cubic magnesium silicide by vdW-DF2 => volume 22.3 Å³ per atom [measured: volume = 21.22 Å³/atom (diffraction)]
ScCu2InO4 (#164), +3% biaxial strain in the (0001) plane by DFT (LDA) => volume 13.2 Å³ per atom
Sc4In3N7 (R3m) by DFT-PBEsol => volume 11.9 Å³ per atom
ordered Ta0.5Nb0.5As0.5P0.5 (#44), -1.5% uniaxial strain along [100] by PET-MAD-S 1.6 (machine-learned potential) => volume 16.6 Å³ per atom
CuGaO2 (P4mm) by PBE+D3(BJ) => volume 12.1 Å³ per atom [measured: CuGaO2 (R-3m): volume = 11.32 Å³/atom (diffraction)]
ordered Ge1.5Si1.5N4 (#174) by SevenNet-0 (machine-learned potential) => volume 11.6 Å³ per atom
ordered Sc2FeIn0.5Al0.5 (#47), -2.4% biaxial strain in the (010) plane by DFT-PBE => volume 17.6 Å³ per atom
Cs4BiTaBr12 (P-3m1) by PET-MAD-S 1.6+D3(BJ) (machine-learned potential) => volume 36.2 Å³ per atom